With BEEF-vdW, we obtain for Pd2In (C2/m) a V/N of 17 A^3/atom.
With PBEsol, we obtain for monoclinic HgAu2SiS3Se (Cm, no. 8) (remark: doubtful) a θD from the mean sound velocity of 120.6 K.
With r2SCAN, we obtain for rhombohedral AuPd (R-3m, no. 166) a V/N of 16 A^3/atom.
Calculations on orthorhombic Pd2AgY3Si2Ge (Amm2, no. 38) (+1% strain applied along the [100] axis) with SevenNet-0 (machine-learned potential) yield a strain energy Es of 0.529 meV per atom and a longitudinal stress in uniaxial tension (+) or compression (−) of 0.873 GPa.
With RPA@r2SCAN, we obtain for cubic palladium(II) fluoride (Fm-3m, no. 225) a ΔE relative to the rutile structure of 197.0 meV per atom.
Calculations on monoclinic BiAgCuF8 (Cm, no. 8) (-2.25% strain applied along the [100] axis) with PBEsol yield a density of states within about 0.4 eV of the Fermi energy of 0.365 states/eV per atom, a degree of spin polarisation around EF of -11.08 %, a largest local spin magnetic moment μ_spin of 0.653 μB, a strain energy Es of 1.064 meV per atom and a longitudinal stress in uniaxial tension (+) or compression (−) of -0.614 GPa.
With SCAN+rVV10, we obtain for monoclinic HgSn2Pb2S5 (Cm, no. 8) (+0.5% (001) biaxial strain) a hole effective mass (harmonic mean over directions) of 0.342 m₀.
With PET-OMat-S+D3(BJ) (machine-learned potential), we obtain for orthorhombic silver(III) oxide (Fdd2, no. 43) (+2.25% shear deformation between [010] and [001]) a strain energy Es of 0.899 meV per atom and a tangential stress of 1.021 GPa.
With PBEsol, we obtain for trigonal Al2In4NAs5 (P3m1, no. 156) (under 4.5 GPa) a V/N of 23 A^3/atom.
With PBEsol, we obtain for monoclinic HgPbBaO2Br2 (Cm, no. 8) (remark: doubtful) a hole effective mass (harmonic mean over directions) of 2.918 m₀.
Calculations on cubic potassium hexachlororhenate with LDA (remark: not the ground state) yield a magnetic moment per atom of 0.3 μ_B/atom.
With HSE06, we obtain for cubic ZnCuPt2 (Fm-3m, no. 225) a computed band gap of 0.0 eV.
With evGW@r2SCAN, we obtain for Ga2Te5 (Cmc21) (+0.8% uniaxial strain along [100]) a computed min. direct gap of 1.584 eV. In experiments on Ga2Te5 (I4/m), the smallest direct gap is 1.36 eV (film, optical absorption corrected for scattering).
Calculations on L12-ordered Pt3Co (+1% (110) biaxial strain) with mTASK (remark: doubtful: the run may have ended in a false, metastable or unconverged electronic or spin state) yield a magnetic moment per atom of 0.9 μ_B/atom. When unstrained Co0.25Pt0.75 (Pm-3m) is measured, the saturation moment per atom is 0.7 μB.
Calculations on tetragonal TiRuLa2O6 (P4/mmm, no. 123) with PBEsol yield a density of states within about 0.2 eV of the Fermi energy of 0.293 states/eV per atom.
With PBEsol, we obtain for hexagonal AlVO3 (P6_3/mmc, no. 194) (parallel spin configuration) an a of 3.076 Å, a cell length c of 11.75 Å, a theoretical density of 4.344 g/cc and a ⟨dNN⟩ of 1.889 Å.
With MACE-MPA-0 (machine-learned potential), we obtain for cubic Co4MnTi (F-43m, no. 216) a min. optical phonon freq. at Γ (imag. as negative) of 87.61 1/cm.
Calculations on rhombohedral BiInK2Br6 (R3, no. 146) with PBEsol yield a V/N of 38 A^3/atom.
With PBEsol, we obtain for orthorhombic ZnPt6Co4Fe (Pmm2, no. 25) a formation enthalpy of -0.2 eV per atom.
With PBEsol, we obtain for tetragonal Ni2Pd5Sb (I4/mmm, no. 139) a density of states within about 0.2 eV of the Fermi energy of 1.130 states/eV per atom, a degree of spin polarisation around EF of -67.30 %, an arithmetic mean of the Voigt and Reuss shear moduli of 56.92 GPa, an isotropic Young's modulus in the Voigt–Reuss–Hill (VRH) scheme of 155.4 GPa, an elastic stiffness c11 of 263.2 GPa and an elastic stiffness c12 of 141.4 GPa.
Calculations on Ba3Mg4Zn2Sb6 (P31m) with r2SCAN yield a hole effective mass (harmonic mean over directions) of 0.211 m₀.
With HSE06, we obtain for hexagonal Cu6MnMo (P-6m2, no. 187) (at the lattice parameters of MoMnCo6) a magnetic moment per atom of 0.6 μ_B/atom.
Calculations on trigonal Cr2SbTe6 (P-31m, no. 162) with SevenNet-l3i5 (machine-learned potential) (remark: doubtful: it relaxed to a cell whose proportions differ from the given one's by over 8%) yield a formation enthalpy of -0.2 eV per atom.
Calculations on monoclinic Cu2La2Ba2Se3S3 (Pm, no. 6) (+3% (001) biaxial strain) with HSE06 yield a computed min. direct gap of 1.939 eV, a strain energy Es of 13.91 meV per atom and a mean in-plane stress (negative in compression) of 2.508 GPa.